Task: estimate the r²SCAN result for CrPb3SeTe3 in R3m, no. 160.
Answer: ΔHf -0.46 eV/atom

Q: What does BEEF-vdW give for Mo2STe5W in Cm, no. 8?
A: The ΔHf is -0.27 eV/atom.

Q: What does PET-OMAD-S (machine-learned potential) give for Zn3Se2Te in P3m1?
A: The ΔHf is -0.56 eV/atom.

Q: What does HSE give for Mo2PtW in Ama2, no. 40 (remark: doubtful: it includes the strain energy of another functional's geometry)?
A: The ΔHf is -0.03 eV/atom.

Task: estimate the GGA-PBEsol result for Ge4MoNi2Zr in P4mm, no. 99.
Answer: ΔHf -0.43 eV/atom

Q: What does GAM give for NbW3 in Pmm2, no. 25?
A: The ΔHf is 0.17 eV/atom.

Task: estimate the GGA-PBEsol result for Pt2NiGa in P4/mmm.
Answer: ΔHf -0.45 eV/atom

Task: estimate the r²SCAN result for Al4N3P in Pm.
Answer: ΔHf -1.15 eV/atom

Task: estimate the optB86b-vdW result for AuBa2 in P-3m1, no. 164.
Answer: ΔHf -0.51 eV/atom

Task: estimate the r²SCAN result for La2Y3LiS8 in P1.
Answer: ΔHf -2.34 eV/atom

Q: What does GGA-PBEsol give for CTi3Zn in P6_3/mmc, no. 194?
A: The ΔHf is -0.46 eV/atom.

Task: estimate the HSE result for GeNiPd5Si2 in Amm2, no. 38.
Answer: ΔHf -0.75 eV/atom

Task: estimate the DFT-LDA result for PdSn2 in Fm-3m, no. 225.
Answer: ΔHf -0.44 eV/atom
When PdSn2 (I41/acd) is measured, the formation enthalpy is -150 kJ/mol (at 300 K, by direct drop calorimetry).

Task: estimate the PET-OMAD-S (machine-learned potential) result for InLaS2 in R3m, no. 160.
Answer: ΔHf -1.33 eV/atom

Q: What does GGA-PBEsol give for CuHfIr2 in I4/mmm, no. 139?
A: The ΔHf is -0.47 eV/atom.

Task: estimate the r²SCAN result for HfN6Ti2Zn3 in C2/m, no. 12.
Answer: ΔHf -0.98 eV/atom

Task: estimate the PET-OMat-S (machine-learned potential) result for HfWPt4 in Pmmm.
Answer: ΔHf -0.68 eV/atom

Task: estimate the HSE result for SnZrI6 in R-3.
Answer: ΔHf -0.92 eV/atom

Task: estimate the rev-vdW-DF2 result for S4Se4Sn3Ta in P3m1, no. 156 (remark: doubtful: it includes the strain energy of another functional's geometry).
Answer: ΔHf -0.54 eV/atom

Task: estimate the HSE result for MgHfZrIn3 in I4/mmm.
Answer: ΔHf -0.23 eV/atom

Q: What does MACE-MPA-0 (machine-learned potential) give for AuGa3La in I4mm, no. 107?
A: The ΔHf is -0.68 eV/atom.

Task: estimate the HSE result for Ba2N2Cl in C2/c.
Answer: ΔHf -1.24 eV/atom

Task: estimate the GGA-PBEsol result for C2NNbW2 in Amm2, no. 38.
Answer: ΔHf -0.52 eV/atom

Q: What does vdW-DF3-opt1 give for Au3CdMg2Zn2 in Immm, no. 71?
A: The ΔHf is -0.34 eV/atom.